{"compound": "V2CP2", "space_group": "C2/m", "method": "rVV10", "lowest optical phonon at the zone centre (negative if imaginary) [cm⁻¹]": 120.2}
{"compound": "rhombohedral InAl4N2P3", "space_group": "R3m, no. 160", "method": "HSEsol", "computed band gap [eV]": 0.5}
{"compound": "orthorhombic CdVAlO4", "space_group": "Imma, no. 74", "method": "HSE", "largest spin moment on one atom [μB]": 1.669}
{"compound": "GaAlS3", "space_group": "Cmc21", "method": "LDA", "volume [Å³/atom]": 19}
{"compound": "monoclinic ordered Sr2Cd0.5Hg0.5As2", "space_group": "Cm, no. 8", "system": "-0.5% biaxial strain in the (001) plane", "method": "r²SCAN", "remark": "without LO-TO splitting", "highest zone-center phonon frequency [cm-1]": 181}
{"compound": "tetragonal NaAlSiO4", "space_group": "I-4, no. 82", "method": "GGA-PBEsol", "volume [Å³/atom]": 13, "measured": "NaAlSiO4 (P32): volume = 13.44 Å³/atom (300 K, diffraction)"}
{"compound": "rhombohedral HfSn3S8", "space_group": "R-3m, no. 166", "method": "GGA-PBEsol", "computed smallest direct gap [eV]": 0.695}
{"compound": "trigonal Mg2ZrN2", "space_group": "P-3m1, no. 164", "method": "WC", "computed band gap [eV]": 0.0}
{"compound": "monoclinic Li2Ba2ZrSe4S", "space_group": "Cm, no. 8", "method": "r²SCAN", "formation energy [eV/atom]": -1.9}
{"compound": "Ag2TiCl6", "space_group": "R-3", "method": "PBEsol+DMFT", "largest lasting moment of a d shell in the paramagnet [μB]": 0.000, "largest instantaneous moment of a d shell [μB]": 1.296}
{"compound": "Sc2HgIn", "space_group": "Fm-3m", "method": "HSE", "volume [Å³/atom]": 22}
{"compound": "Ga3PSb2", "space_group": "P3m1", "system": "at 0.5 GPa", "method": "r²SCAN", "change in volume [%]": -0.808}
{"compound": "trigonal ordered TiSSe0.5Te0.5", "space_group": "P3m1, no. 156", "method": "r2SCAN+rVV10", "lowest optical phonon at the zone centre (negative if imaginary) [cm⁻¹]": 31.74}
{"compound": "orthorhombic ordered Ti0.5Zr0.5B", "space_group": "Amm2, no. 38", "method": "rev-vdW-DF2", "density of states within about 0.2 eV of the Fermi level [states/eV per atom]": 0.705, "mean Fermi velocity [10⁵ m/s]": 3.140}
{"compound": "tetragonal V2Pb", "space_group": "I4/mmm, no. 139", "method": "GGA-PBEsol", "volume [Å³/atom]": 16}
{"compound": "rhombohedral NaAgC2N2", "space_group": "R-3m, no. 166", "method": "LDA", "volume [Å³/atom]": 15, "measured": "NaAgC2N2 (C2/c): volume = 17.61 Å³/atom (diffraction)"}